Simulation summary

RuCo3Si4 (R3), -3% uniaxial strain along [1-100] | DFT (PBEsol) | lattice constant c 7.869 Å | density 7.299 g/cm³ | mean distance to the nearest neighbour 2.295 Å | shortest distance from Ru to its first shell of neighbours 2.334 Å | longest distance from Ru to its first shell of neighbours 2.819 Å | mean transverse strain 0.908 %
cubic TiCaO3 (Pm-3m) | GW (G₀W₀@LDA) | computed smallest direct gap 3.956 eV [experiment: TiCaO3 (orthorhombic perovskite, Pnma): smallest direct gap 3.5 eV (Gamma-Gamma, approximate)]
Bi7AsSe4 (P3m1) | PBE+D3(BJ) | density of states within about 0.4 eV of the Fermi level 0.391 states/eV per atom
NiAs-type TiAs, -0.8% biaxial strain in the (0001) plane | DFT (r2SCAN) | computed band gap 0.0 eV
AlGa2As3 (P3m1) | PET-MAD-S 1.6 (machine-learned potential) | volume 23 Å³ per atom
SrCaTi2O6 (I-42m), -1.6% biaxial strain in the (001) plane | DFT (LDA) | computed smallest direct gap 2.269 eV
Cd3Mg2S4Se (R3m) | DFT (PBE) | energy of formation -0.9 eV per atom
AlGa3O6 (Cm), -0.5% biaxial strain in the (001) plane | DFT (LDA) | hole mass (harmonic mean over directions) 3.158 m_e
TiPbSr2O6 (P4mm), +0.5% uniaxial strain along [100] | DFT (PBE) | computed band gap 0.9 eV
MgSnCd2O4 (Pmm2), -1.6% biaxial strain in the (001) plane | PET-MAD-S 1.6 (machine-learned potential) | volume 15 Å³ per atom
Zn3Cd5SSe7 (R3m) | vdW-DF-cx | mean electron mass 0.08 electron masses
hcp Sc, +1.5% biaxial strain in the (10-10) plane | MACE-MPA-0 (machine-learned potential) (remark: without LO-TO splitting) | top optical phonon 214 cm⁻¹ [experiment: unstrained Sc (P63/mmc): highest zone-centre phonon 230.5 cm⁻¹ (inelastic neutron scattering)]
alpha-BeCl2 (Ibam), +2% biaxial strain in the (100) plane | GW (G₀W₀@PBE) | computed smallest direct gap 9.333 eV
NiCo3Si8 (Cmmm), +2% uniaxial strain along [100], other dimensions held | DFT (PBE) | mean distance to the nearest neighbour 2.329 Å | shortest distance from Co to its first shell of neighbours 2.325 Å | longest distance from Co to its first shell of neighbours 2.351 Å
Ta2W2S3Se5 (P3m1) | PBE+D3(BJ) | density 8.589 g/cm³ | mean distance to the nearest neighbour 2.501 Å | lattice constant a 3.306 Å | lattice constant c 24.94 Å | mean distance from the Ta site to its 6 nearest neighbours 2.519 Å
Ga8Se7S (Cm) | HSE06@PBE | computed smallest direct gap 1.575 eV